Simulation summary

## Mo1 Pb2 (P6<sub>2</sub>22)
PBE results
volume: 22.7 Å^3/atom

## orthorhombic BaTiO<sub>3</sub>, +1.2% biaxial strain parallel to (100)
r²SCAN results
volume: 13.3 Å^3/atom
lab value: unstrained BaTiO3 (Amm2): volume 12.87 Å³/atom (diffraction)

## Ga2SeS (Cm)
PBEsol+D3(BJ) results
volume: 22.0 Å^3/atom

## Ge1 Rh6 Si1 (P4/mmm)
PBE results
volume: 13.9 Å^3/atom

## orthorhombic PbCl<sub>2</sub>, +2.4% biaxial strain parallel to (010)
PBE results
volume: 28.7 Å^3/atom
lab value: unstrained PbCl2 (Pnma): volume 25.91 Å³/atom (diffraction)

## Hf1 O2 (P4<sub>2</sub>/nmc), +1% strain applied along the [001] axis
PBE results
volume: 11.4 Å^3/atom
lab value: unstrained Hf1 O2 (P21/c): volume 11.53 Å³/atom (diffraction)

## MoCoSi4 (R-3m), at 1.5 GPa
r²SCAN results
volume: 14.0 Å^3/atom

## As1 Ga2 P1 (Cm), -1% strain applied along the [001] axis
PBEsol results
volume: 21.2 Å^3/atom

## Ca1 F2 (Fm-3m)
AM05 results
volume: 13.5 Å^3/atom
lab value: volume 13.59 Å³/atom (diffraction)

## Fe2 O6 Pb1 Ti1 (R3), +0.5% biaxial strain parallel to (0001)
SevenNet-l3i5 (machine-learned potential) results
volume: 12.1 Å^3/atom

## LuH3O3 (P63), +1.5% biaxial strain in the (11-20) plane
PET-MAD-S 1.6 (machine-learned potential) results
volume: 8.2 Å^3/atom

## Co1 O3 Rb1 Sr1 (Cmce)
PBE+U results
volume: 17.0 Å^3/atom

## Mn6 P5 Tb2 (I4/mmm)
PBE results
volume: 14.2 Å^3/atom

## Ir1 O4 Pt1 (P-3m1), -1.6% biaxial strain parallel to (0001)
PBE+D3(BJ) results
volume: 11.8 Å^3/atom

## Al1 Ga1 Ni6 (P4/mmm), 3 GPa
PET-OMat-S (machine-learned potential) results
volume: 11.1 Å^3/atom

## rock-salt NaBr (Fm-3m), +3% uniaxial strain along [001]
r²SCAN+rVV10 results
volume: 25.7 Å^3/atom
lab value: unstrained NaBr (Fm-3m): volume 26.64 Å³/atom (diffraction)

## Se4 Sn1 W1 (P2/m)
vdW-DF-cx results
volume: 24.1 Å^3/atom

## C2 In1 Nb1 (P3m1), 38% unlike-species pairs, P3m1 ordering
PBEsol results
volume: 15.1 Å^3/atom

## Al1 Ga1 P2 (P3m1), 10 GPa
RPBE results
volume: 19.2 Å^3/atom

## Al2 As2 Bi1 In2 Sb1 (Pmm2), -1% strain applied along the [010] axis
PBE results
volume: 30.3 Å^3/atom

## enargite (Cu<sub>3</sub>AsS<sub>4</sub>), +1% biaxial strain parallel to (001)
PBE results
volume: 18.9 Å^3/atom
lab value: unstrained Cu3AsS4 (Pmn21): volume 18.37 Å³/atom (diffraction)

## Sb1 Te1 Th1 (P4/nmm)
r²SCAN results
volume: 30.3 Å^3/atom

## C5 Mo1 Si4 (P3m1), +1.5% strain applied along the [0001] axis
PBEsol results
volume: 10.9 Å^3/atom

## Ge7 S2 Se6 Sn1 (Pm)
rev-vdW-DF2 results
volume: 23.4 Å^3/atom